hexagonal WS$_{2}$ (space group P6$_{3}$/mmc), sheet, layer number N = 1; rev-vdW-DF2; ionisation energy 5.89 eV [measured: WS2 (R3m): ionisation energy = 5.74 eV (film, 1 layer)]
rhombohedral CoCO$_{3}$ (space group R$\bar{3}$c); r²SCAN (remark: not the ground state); net magnetic moment μ 0.60 μ_B/atom
Si4Ge3Sn (space group Pm); PBEsol; lattice parameter along the a axis 6.587 Å; b 3.982 Å; c-axis length 6.913 Å; D$_{calc}$ 4.112 g/cc; average nearest-neighbor distance 2.408 Å; angle between the a and c axes of the conventional cell 90.08 degrees
Sb$_{2}$Te$_{3}$, sheet; r²SCAN; ionisation energy 5.13 eV
Sb$_{3}$GaSe$_{4}$Te$_{2}$, Te$_{\mathrm{Sb}}$[0] (next to 6 Se) in a sheet, calculated in a cell of 20 atoms; r²SCAN (remark: doubtful); electron work function 4.76 eV
orthorhombic ordered WS$_{1.5}$Te$_{0.5}$ (space group Pmn2$_{1}$), Br$_{\mathrm{Te}}$, 1 in every 4 substituted; optB88-vdW (remark: doubtful: it includes the strain energy of another functional's geometry); substitutional energy 0.34 eV
diamond cubic Si(001), 6.8 Å film with H-terminated surfaces; HSE06; ionisation energy 5.78 eV
rhombohedral In$_{4}$AuCo(11$\bar{2}$0) (space group R$\bar{3}$m), 6.8 Å thick; r²SCAN (remark: doubtful: it includes the strain energy of another functional's geometry); γ$_{surf}$ 0.89 J/m²